Task: estimate the r2SCAN meta-GGA result for Re5Ga (#65) (in the unit cell of Mn5Ga).
Answer: calculated bandgap 0.0 eV

Task: estimate the DFT-LDA result for bismuth oxyselenide (#139) (under 2.5 GPa).
Answer: calculated bandgap 0.5 eV

Task: estimate the HISS result for MgCd3SeTe2S (#6).
Answer: calculated bandgap 1.6 eV

Q: What does HSE06 hybrid DFT give for Sn2Be2SSe3 (#156)?
A: The calculated bandgap is 0.4 eV.

Task: estimate the HSE06 hybrid DFT result for CdNbPt2 (P4/mmm).
Answer: calculated bandgap 0.0 eV

Q: What does HSE06 hybrid DFT give for Ga4AlAs5 (R3m) (on the lattice of Ga4AlP5)?
A: The calculated bandgap is 1.8 eV.
In the lab, Al0.2Ga0.8As (alloy, F-43m) shows a band gap of 1.7 eV (film, host layers of quantum well solar cell).

Task: estimate the HSE12 result for GeGa2O4 (Ama2) (+2% biaxial strain in the (010) plane, other dimensions held).
Answer: calculated bandgap 4.9 eV

Task: estimate the DFT (PBEsol) result for Ca6SSe5 (#12).
Answer: calculated bandgap 1.9 eV

Task: estimate the HSE06 hybrid DFT result for Ag2RaSiS4 (#121).
Answer: calculated bandgap 2.1 eV

Task: estimate the M06-SX result for Ag2LaZn3 (#191).
Answer: calculated bandgap 0.0 eV

Q: What does HSE06 hybrid DFT give for PtInSn (#216)?
A: The calculated bandgap is 0.0 eV.

Task: estimate the TASK result for VMo2 (#164).
Answer: calculated bandgap 0.0 eV

Q: What does DFT-LDA give for TiSnPtSe6 (#149) (remark: doubtful: it relaxed to a cell whose proportions differ from the given one's by over 8%)?
A: The calculated bandgap is 0.0 eV.

Task: estimate the HISS result for MgRuGa (#47) (+1.6% biaxial strain parallel to (100)).
Answer: calculated bandgap 0.0 eV

Q: What does MS0 give for Ta3Mo2WB6 (#5)?
A: The calculated bandgap is 0.0 eV.

Task: estimate the HSE06 hybrid DFT result for CoFe7 (#225).
Answer: calculated bandgap 0.0 eV

Task: estimate the vdW-DF-cx result for cobalt monogermanide (#62) (-2% biaxial strain parallel to (010)).
Answer: calculated bandgap 0.0 eV
In the lab, unstrained CoGe (P213) shows a band gap of 0 eV (metallic, no gap).

Q: What does HSE06 hybrid DFT give for Cu2CdHfSe2Te2 (Fmm2) (+1% biaxial strain in the (001) plane, other dimensions held)?
A: The calculated bandgap is 1.6 eV.

Q: What does HSE06 hybrid DFT give for 4H-silicon carbide (#186) (under 2.5 GPa)?
A: The calculated bandgap is 3.2 eV.
Experiment gives SiC (4H, P63mc) at ambient pressure a band gap of 3.1 eV (298 K).

Q: What does MN12-SX give for β-germanium(IV) nitride (#176)?
A: The calculated bandgap is 3.2 eV.

Q: What does SCAN0 give for SnPtS4 (#164) (+1.5% uniaxial strain parallel to [1-100])?
A: The calculated bandgap is 2.3 eV.

Task: estimate the AK13 result for Cs3RbTe2 (#115) (in the unit cell of Cs3RbSe2).
Answer: calculated bandgap 4.6 eV

Task: estimate the DD-RSH-CAM result for Ca2BiSbO6 (R-3) (on the lattice of Ba2BiSbO6).
Answer: calculated bandgap 4.3 eV

Task: estimate the DFT (PBEsol) result for stannite Cu2MnSnS4 (I-42m).
Answer: calculated bandgap 0.0 eV
As measured, it has a band gap of 1.59 eV (stannite, direct).